Computed values

Al1 Cu1 Ga1 Ir1 in Cmme by PET-OMat-S (machine-learned potential) (remark: without LO-TO splitting) => ω_max(Γ) 300 1/cm
strontium hafnium oxide in R-3, under biaxial strain of +1% in the (0001) plane by r2SCAN meta-GGA (remark: without LO-TO splitting) => ω_max(Γ) 653 1/cm
Nb2 W5 in R-3m by GGA-PBEsol (remark: without LO-TO splitting) => ω_max(Γ) 244 1/cm
Al3 P1 Sb2 in P3m1, in the unit cell of Ga3PSb2 by HSE06 hybrid DFT (remark: without LO-TO splitting) => ω_max(Γ) 429 1/cm
Cd1 O2 Sr2 Te2 Zn1 in Cm by GGA-PBEsol (remark: without LO-TO splitting) => ω_max(Γ) 484 1/cm
Ge3 Se3 Sn1 Te1 in Pm, under biaxial strain of -2.4% in the (001) plane by r2SCAN+rVV10 (remark: without LO-TO splitting) => ω_max(Γ) 224 1/cm
GdVO4 in P4/nbm, -2% uniaxial strain along [110] by MACE-MPA-0+D3(BJ) (machine-learned potential) (remark: without LO-TO splitting) => ω_max(Γ) 787 1/cm [measured: unstrained GdVO4 (I41/a): highest zone-centre phonon 830 cm⁻¹ (Raman)]
O6 Os1 Rb2 Sr1 in Fm-3m by GGA-PBEsol (remark: without LO-TO splitting) => ω_max(Γ) 832 1/cm
Nb5 W1 in C2/m by r2SCAN meta-GGA (remark: without LO-TO splitting) => ω_max(Γ) 218 1/cm
TiNiCuAl in F-43m by r2SCAN meta-GGA (remark: without LO-TO splitting) => ω_max(Γ) 317 1/cm
Cd4SnSe5 in I4/mmm, +2% uniaxial strain along [110], other dimensions held by r2SCAN meta-GGA (remark: without LO-TO splitting) => ω_max(Γ) 164 1/cm
Co1 Ni2 Ru1 Si8 in P4/mmm by HSE06 hybrid DFT (remark: without LO-TO splitting) => ω_max(Γ) 452 1/cm
Mo1 O6 Zn3 in R3, under biaxial strain of +1% in the (0001) plane by GGA-PBEsol (remark: without LO-TO splitting) => ω_max(Γ) 786 1/cm
Ba2 F2 O1 Se2 V2 in I4/mmm by HSE06 hybrid DFT (remark: not the ground state; without LO-TO splitting) => ω_max(Γ) 375 1/cm
diindium sulfide in R-3m by PET-MAD-S 1.6 (machine-learned potential) (remark: without LO-TO splitting) => ω_max(Γ) 188 1/cm
HfPtNiZn in F-43m, -1% biaxial strain in the (111) plane by GGA-PBEsol (remark: without LO-TO splitting) => ω_max(Γ) 180 1/cm
Ag1 Au1 Cu2 in P2/m, in the unit cell of Pd2AgAu by HSE06 hybrid DFT (remark: without LO-TO splitting) => ω_max(Γ) 171 1/cm
CaCuMnGe2 in I-4m2 by PET-OMat-S (machine-learned potential) (remark: without LO-TO splitting) => ω_max(Γ) 240 1/cm
Ag1 C1 N1 O1 in P2_1/m, under biaxial strain of +1% in the (001) plane by HSE06+D3 (remark: without LO-TO splitting) => ω_max(Γ) 2300 1/cm [measured: unstrained Ag1 C1 N1 O1 (P21/m): highest zone-centre phonon 2152 cm⁻¹ (powder, FT-IR absorption)]
W2IrNi in P4/mmm by PET-OMat-S (machine-learned potential) (remark: without LO-TO splitting) => ω_max(Γ) 207 1/cm
Ba2 H2 Se1 in P-3m1 by HSE06 hybrid DFT (remark: without LO-TO splitting) => ω_max(Γ) 751 1/cm
Au3 Cs1 Rb2 in P4/mmm by PET-OMat-S (machine-learned potential) (remark: without LO-TO splitting) => ω_max(Γ) 87 1/cm
2H-SiC in P63mc, +1% uniaxial strain along [11-20] by r2SCAN meta-GGA (remark: without LO-TO splitting) => ω_max(Γ) 844 1/cm [measured: unstrained SiC (3-layer polytype, F-43m): highest zone-centre phonon 795 cm⁻¹ (Raman)]
Mo2WSe6 in Cm, at 0.5 GPa by r2SCAN+D3(BJ) (remark: without LO-TO splitting) => ω_max(Γ) 347 1/cm
antiferroelectric potassium cyanide by DFT-LDA (remark: without LO-TO splitting) => ω_max(Γ) 2129 1/cm
CaZnSn in P63mc, at 1 GPa by HSE06 hybrid DFT (remark: without LO-TO splitting) => ω_max(Γ) 229 1/cm
Cd1 Hg4 Se1 Te4 in R3m by Stillinger-Weber (force field) (remark: without LO-TO splitting) => ω_max(Γ) 201 1/cm
Hg6S3Se2Te in P31m by PET-OMat-S (machine-learned potential) (remark: without LO-TO splitting) => ω_max(Γ) 226 1/cm
magnesium metastannate in P2_1/m, ε_[010] = -2.4%, uniaxial by PET-OMat-S (machine-learned potential) (remark: without LO-TO splitting) => ω_max(Γ) 683 1/cm
Pt1 Se6 Sn2 in P-31m, under biaxial strain of +1.5% in the (0001) plane by r2SCAN+rVV10 (remark: without LO-TO splitting) => ω_max(Γ) 232 1/cm
Ag4LiI5 in R-3m by GFN1-xTB (tight binding) (remark: without LO-TO splitting) => ω_max(Γ) 275 1/cm
Hf4AlB2Te in P-6m2 by GGA-PBEsol (remark: without LO-TO splitting) => ω_max(Γ) 548 1/cm